Computed values

Y3GaC (Pm-3m)
functional: DFT (PBEsol)
average volume per atom: 22.2 Å³ per atom

Mn3Pt (P-4m2)
functional: SevenNet-l3i5 (machine-learned potential)
remark: doubtful
average volume per atom: 12.4 Å³ per atom
experimental value: Mn3Pt (Pm-3m): volume 14.08 Å³/atom (diffraction)

Mg2CdPb (Pmm2), -2% biaxial strain in the (100) plane
functional: DFT (PBE)
mean biaxial stress (tension positive): -1.528 GPa

CuGe2O6Zn3 (P4mm)
functional: LDA+U
remark: doubtful
DOS within ~0.4 eV of EF: 0.158 states/eV per atom

AlCr4LiS8 (F-43m)
functional: MACE-MPA-0 (machine-learned potential)
enthalpy of formation: -0.86 eV atom⁻¹

SiO2 (silicon(IV) oxide) (P6322), +2.4% biaxial strain in the (10-10) plane
functional: DFT-LDA
E(ε) − E(0): 9.291 meV/atom
mean biaxial stress (tension positive): 4.137 GPa

ordered Si0.5Ge0.5 (P63mc)
functional: Tersoff (force field)
average volume per atom: 21.3 Å³ per atom

GaO3Sc (R3c)
functional: GLLB-SC
remark: doubtful
hole effective mass (harmonic mean over directions): 1.532 m0

ZrO2 (P42/nmc)
functional: DFT (PBE)
E − E_fluorite: -34.51 meV/atom

TiV4Si3 (I4/mcm), +3% biaxial strain in the (001) plane, other dimensions held
functional: r2SCAN meta-GGA
E(ε) − E(0): 33.87 meV/atom
mean biaxial stress (tension positive): 12.82 GPa

HfSSe (P3m1)
functional: DFT-LDA
average volume per atom: 21.9 Å³ per atom

AsBa2S6Sb (Fm-3m)
functional: PET-OMat-S (machine-learned potential)
Voigt–Reuss–Hill shear modulus: 32.61 GPa
Young's modulus (Voigt–Reuss–Hill average): 82.16 GPa
elastic constant C11: 109.2 GPa
elastic constant C12: 30.83 GPa
elastic constant C44: 28.83 GPa

LiNaOS (P3m1)
functional: revTPSS
average volume per atom: 16.7 Å³ per atom

VO2 (vanadium(IV) oxide) (Pmc21), +4.5% biaxial strain in the (001) plane
functional: revTPSS
remark: not the ground state
net magnetic moment μ: 0.00 Bohr magnetons per atom

alpha-tungstia (P4/ncc)
functional: GLLB-SC
remark: doubtful
hole effective mass (harmonic mean over directions): 2.019 m0

AgRbS (P4/nmm)
functional: PET-MAD-S 1.6 (machine-learned potential)
Voigt–Reuss–Hill shear modulus: 14.00 GPa
Young's modulus (Voigt–Reuss–Hill average): 36.19 GPa
elastic constant C11: 51.18 GPa
elastic constant C12: 15.41 GPa
elastic constant C13: 21.43 GPa
elastic constant C33: 42.51 GPa